Calculated properties

compound  space group  functional  remark  result  lab value
RhCd3Hg8Te8S4  Cm, no. 8  r²SCAN+rVV10  -  highest magnetic moment on any atom 0.45 μB; spontaneous magnetization 0.00 T; FM stabilisation energy against the most favourable competing order -7 meV per magnetic atom  -
double perovskite CrSr2SbO6  I4/m, no. 87  r²SCAN+U  -  highest magnetic moment on any atom 2.43 μB; spontaneous magnetization 0.00 T; FM stabilisation energy against the most favourable competing order -3 meV per magnetic atom  CrSr2SbO6 (P-1): ordered moment = 2.368 μB (for Cr, 2 K, neutron powder diffraction)
Al18Ni9Mn8Ti  C2/m, no. 12  r²SCAN  -  highest magnetic moment on any atom 3.11 μB; spontaneous magnetization 0.56 T; abs((N_↑ − N_↓)/(N_↑ + N_↓)) at E_F 5 %; FM stabilisation energy against the most favourable competing order 15 meV per magnetic atom  -
IrTmO4  P21/c, no. 14  r²SCAN  4f moments left out  highest magnetic moment on any atom 0.69 μB; spontaneous magnetization 0.00 T; FM stabilisation energy against the most favourable competing order -44 meV per magnetic atom  -